Computed values

Compound, Space group, System, experiment, Theory, Remark, Result
ilmenite nickel titanium oxide, R-3, -, "saturation moment per atom 0.446 μB (in a saturating field, 1.5 K, pulsed-field magnetisation)", r²SCAN+rVV10, not the ground state, net spin moment 0.40 μB per atom
indium(III) phosphide (InP), P63/mmc, "(10-10) facet, 13.4 Å slab", "InP (F-43m): surface energy 0.86 J/m² (single crystal, (110) face, indentation bend fracture)", DFT (PBE), -, surface energy γ 0.57 J/m2
MnCoPdNi, Pmm2, -, -, SevenNet-0 (machine-learned potential), -, Voigt–Reuss–Hill shear modulus 42.35 GPa; Hill-averaged Young's modulus 111.1 GPa; ν_VRH 0.311; polycrystalline longitudinal elastic wave velocity vl 4.103 km/s; aggregate shear-wave velocity VS 2.147 km/s; Debye temperature from elastic wave velocities 307.2 K
BaAlSi, P-6m2, -, -, DFT-LDA, -, computed band gap 0.00 eV
WSSe, R3m, -, -, DFT-LDA, -, atomic volume 18.3 Å³/atom
B2 ScAg, -, "Ta atom occupying a Sc lattice site, site fraction 1/16", -, DFT (PBE), -, substitution energy E_sub 2.28 eV
YScAl4N6, Cm, "neutral N vacancy defect (site 2 of 4), supercell of 36 atoms", -, DFT (r2SCAN), -, computed largest Eg near the Fermi energy 2.274 eV; computed HOMO-LUMO energy gap ΔEHL 0.000 eV
Co3PdSi4, R3, -, -, DFT (PBE), -, cell parameter a 6.388 angstrom; lattice parameter c 7.955 angstrom; mass per unit volume 7.011 g/cm³; mean nearest-neighbor separation 2.348 angstrom; mean nearest-neighbour (NN) distance of palladium for a coordination number of 13 2.624 angstrom
wurtzite cuprous chloride, P63mc, "(11-20) facet, 5.6 Å slab", -, DFT-LDA, -, conduction band minimum below the vacuum level 3.58 eV
alpha-silver difluoride, -, -, -, PBE+D3(BJ), -, DOS within ~0.4 eV of EF 0.548 states/eV per atom
CdHgSSe, P3m1, "(11-20) surface, 8.6 Å film", -, DFT (PBE), -, ionisation energy 5.81 eV
FeNi2ZnAl2, Pm, -, -, DFT (PBE), -, net spin moment 0.06 μB per atom